With r2SCAN+D3(BJ), we obtain for Ge2BiAsSe2 (Cm) (1 + 1 superlattice) a volume of 26.9 Å³ per atom.

Calculations on orthorhombic AlZrHf (Amm2) (1:1 superlattice) with DFT (PBEsol) yield a volume of 19.7 Å³ per atom.

With MACE-MPA-0 (machine-learned potential), we obtain for orthorhombic CoMoTaTi (Imm2) a volume of 15.2 Å³ per atom.

Calculations on trigonal MoWAs2Br2 (P3m1) with r2SCAN+D3(BJ) yield a volume of 20.4 Å³ per atom.

With PET-OMat-S (machine-learned potential), we obtain for hexagonal ordered IrSn0.5Ge0.5 (P-6m2) (3:3 superlattice) a volume of 18.3 Å³ per atom.

Calculations on monoclinic RhNiW (C2/m) (2:2 superlattice) with DFT (PBEsol) yield a volume of 13.2 Å³ per atom.

Calculations on orthorhombic Cd2BeSSe2 (Imm2) with r2SCAN meta-GGA yield a volume of 23.4 Å³ per atom.

With PET-OMAD-S (machine-learned potential), we obtain for tetragonal Ag2Mg2AsP (P4mm) (1:1 superlattice) a volume of 17.9 Å³ per atom.

Calculations on Mg2TiVIr2Zn2 (P-4m2) (1 + 1 superlattice) with r2SCAN meta-GGA yield a volume of 14.7 Å³ per atom.

Calculations on MnP-type PdGe with optB88-vdW yield a volume of 17.1 Å³ per atom. Experiment gives PdGe (Pnma) a volume of 15.75 Å³/atom (diffraction).

Calculations on monoclinic SnPbTeSe (Pm) (1:1 superlattice) with HSE06 hybrid DFT yield a volume of 32.5 Å³ per atom.

Calculations on tetragonal Ca6SiGeO2 (P4/mmm) (1:1 superlattice) with r2SCAN meta-GGA yield a volume of 20.8 Å³ per atom.

Calculations on trigonal Sn2GaAlBa2H2 (P3m1) (2:2 superlattice) with HSE06 hybrid DFT yield a volume of 24.2 Å³ per atom.

With HSE06 hybrid DFT, we obtain for trigonal BiAl2Cs2AsH2 (P3m1) (1:1 superlattice) a volume of 27.5 Å³ per atom.

Calculations on orthorhombic Mg4ZnSiAl4 (Pmmm) (1:1 superlattice) with DFT (PBEsol) yield a volume of 18.0 Å³ per atom.

Calculations on trigonal Al3CuSc2 (P3m1) with r2SCAN meta-GGA yield a volume of 17.6 Å³ per atom.

With LAK, we obtain for orthorhombic IrNiGe2 (Pmc21) (1:1 superlattice) a volume of 15.0 Å³ per atom.

Calculations on Ta2NiRh (P2/m) (2 + 2 superlattice) with r2SCAN meta-GGA yield a volume of 15.0 Å³ per atom.

Calculations on orthorhombic Pt2Ni3Co3 (Pmmm) (1:1 superlattice) with EAM (force field) yield a volume of 11.7 Å³ per atom.

With DFT (PBEsol), we obtain for cubic Ag (Im-3m) a volume of 16.8 Å³ per atom. When Ag (Fm-3m) is measured, the volume is 17.06 Å³/atom (diffraction).

With r2SCAN meta-GGA, we obtain for D019 Ti3Sn (P63/mmc) a volume of 17.9 Å³ per atom.

With DFT (PBEsol), we obtain for orthorhombic PdNiCo8 (Pmmn) (2:2 superlattice) a volume of 10.9 Å³ per atom.

Calculations on hexagonal In2BiYO6 (P-6m2) (2:2 superlattice) with r2SCAN meta-GGA yield a volume of 14.7 Å³ per atom.

With EAM (force field), we obtain for orthorhombic Co2Ta2TiZr (Cmme) (2:2 superlattice) a volume of 16.3 Å³ per atom.